## Mg4Se3S (R3m), interstitial Si
the study of a defect (r2SCAN+rVV10, against HSE06's band edges) results
energy of formation of the defect with the Fermi energy at the gap centre, in the growth limit that favours it: 3.74 eV
ΔE_f of the interstitial (E_F at mid-gap, μ of the pure element): 3.74 eV

## spinel La₂CdSe₄(1 0 0) surface
r2SCAN+rVV10 results
remark: may be polar
surface energy per unit area: 0.65 J m-2

## YCu₂Ga₃(1 1 -3) surface (C2/m)
r2SCAN+rVV10 results
surface energy per unit area: 1.33 J m-2

## RbBiSiS₄ (P2₁/c)
DD-r2SCANH with spin-orbit coupling results
calculated bandgap: 2.82 eV

## Ir₈B (Fm-3m), spin-paired calculation
DFT (r2SCAN) results
heat of formation: 0.10 eV/atom

## orthorhombic PrScO₃
DFT (r2SCAN) results
volume per atom: 13.1 A^3/atom
experiment: volume = 13.01 Å³/atom (298 K, diffraction)

## Cu8Al7TiO16 (R-3m)
B3LYP results
remark: the magnetic order is undecided
highest magnetic moment on any atom: 0.69 Bohr magnetons
μ_0M: 0.00 T
E(lowest non-FM order) − E(FM): -3 meV per magnetic atom

## Y2Mn2O7 (Fd-3m)
r2SCAN+rVV10 results
volume per atom: 10.9 A^3/atom
experiment: volume = 11.03 Å³/atom (diffraction)

## Hg₂ZnSe₃ (Cc), native Se interstitial (Seᵢ)
the study of a defect (r2SCAN+rVV10, against HSE06's band edges) results
energy of formation of the defect with the Fermi energy at the gap centre, in the growth limit that favours it: 1.57 eV
ΔE_f of the interstitial (E_F at mid-gap, μ of the pure element): 1.57 eV

## AuIrSe₄ (P2/m)
r2SCAN+rVV10 results
volume per atom: 21.6 A^3/atom

## LiMnSi₂O₆ (C2/c)
r2SCAN+U results
O vacancy formation energy E_vac at the surface: 2.25 eV

## Ca₃Ag₃Ga₈(0 1 3) surface (Immm)
DFT (r2SCAN) results
surface energy per unit area: 0.99 J m-2

## NbRh (P2/m)
DFT (r2SCAN) results
modulus of rigidity (G): 49 GPa
modulus of elasticity in tension: 138 GPa

## Y₃Cu₄Ge₄(1 2 1) surface (Immm)
RPBE results
RPBE molecular adsorption energy of CO₂: -0.90 eV

## ordered W₀.₇₅Mo₀.₂₅S₂ (P-6m2)
DFT (r2SCAN) results
density: 6.56 g/cm^3
energy relative to competing phases: 0 meV/atom
E_coh: 5.36 eV/atom

## WRu₂Zn (Fm-3m)
DFT (r2SCAN) results
heat of formation: -0.17 eV/atom

## ScInS₃ (Cmc2₁)
DFT (r2SCAN) results
heat of formation: -1.44 eV/atom

## K2Nb3Se6 (R32)
DFT (r2SCAN) results
density: 5.09 g/cm^3
E_coh: 4.50 eV/atom
Fermi-level density of states: 0.424 per eV per atom

## Ir₂Si (Pnma)
DFT (r2SCAN) results
net spin moment: 0.00 Bohr magnetons per atom

## Cu8Hg3Ge4OsTe8S8 (Imm2)
DFT (r2SCAN) results
volume per atom: 23.7 A^3/atom

## TcAl₆ (Cmcm)
DFT (r2SCAN) results
density: 3.89 g/cm^3
energy relative to competing phases: 15 meV/atom
E_coh: 4.26 eV/atom
Fermi-level density of states: 0.22 per eV per atom
experiment: density = 3.83 g/cm³ (X-ray)

## kononovite (NaMg(SO₄)F)
a hybrid's calculation of manganese's light (HSE06 ΔSCF on r2SCAN+U's structure, scaled to measurement) results
emission energy E_em of Mn²⁺: 1.963 eV

## GeNb₂O₆ (C2/c), Li substitutional on Ge (Li_Ge)
r2SCAN, against HSE06's band edges results
donor energy level below the bottom of the conduction band: 1.96 eV
acceptor ionization energy: 0.77 eV
depth of the defect's deepest level from the nearer band edge: 0.77 eV

## Ge₅As₂Te₈ (P-3m1)
r2SCAN+D4 results
heat of formation: 0.00 eV/atom

## YCoSn (Pnma)
DFT (r2SCAN) results
heat of formation: -0.50 eV/atom

## MoTeSe (P-3m1)
optB86b-vdW results
density: 7.32 g/cm^3
energy relative to competing phases: 27 meV/atom

## Er₂CI₂ (P-3m1)
r2SCAN+D4 results
bulk modulus: 36 GPa

## MgZn11Ti24O60 (Imm2)
DFT (r2SCAN) results
heat of formation: -2.83 eV/atom

## MoNiP2 (P63/mmc)
DFT (r2SCAN) results
r²SCAN ΔE_ads(H): -0.64 eV
r²SCAN ΔE_ads(S): -1.568 eV
r²SCAN adsorption energy difference ΔE_H* − ΔE_S*: 0.93 eV

## Sr3Zr2O7 (Cmc21)
DFT (r2SCAN) results
density: 5.21 g/cm^3
energy relative to competing phases: 7 meV/atom
E_coh: 6.54 eV/atom

## La16OsO16Se3S8 (Cm)
DFT (r2SCAN) results
density: 5.80 g/cm^3
energy relative to competing phases: 134 meV/atom
E_coh: 6.40 eV/atom

## double perovskite Ba₂LuNbO₆
hybrid DFT (HSE06) results
volume per atom: 14.7 A^3/atom